DFT results

MgH2 [P-31m] by DFT-HSE06 -> calculated min. direct gap 5.87 eV, theoretical density 1.45 g/cc, E_compound − E_competing phases 32 meV per atom; vs lab value: MgH2 (P42/mnm): density 1.45 g/cm³
alpha-MoO3 [Pnma] by DFT-HSE06 -> calculated min. direct gap 4.27 eV; vs lab value: MoO3 (orthorhombic alpha-MoO3, Pnma): smallest direct gap 3.2 eV (nanostructure, diffuse reflectance spectroscopy)
SnHg₂Ag₃CsAs₄Se₁₂ [P4̄2c, tetragonal] by DFT-HSE06 -> calculated min. direct gap 1.89 eV
HfRb₂O₃ [P2₁, monoclinic] by r2SCAN0 -> calculated min. direct gap 5.53 eV, theoretical density 5.11 g/cc, E_compound − E_competing phases 79 meV per atom
Zn₄MgCaN₄ [P3̄m1, trigonal] by DFT-r2SCAN -> calculated min. direct gap 0.90 eV
Pt3SnO8 [P2/m] by DFT-HSE06 -> calculated min. direct gap 1.62 eV, theoretical density 10.50 g/cc
Gd₂AsO₂ [P1̄, triclinic] by DFT-HSE06 -> calculated min. direct gap 1.11 eV
Sn₄MgSe₅ [I4/m, tetragonal] by DFT-HSE06 -> calculated min. direct gap 0.66 eV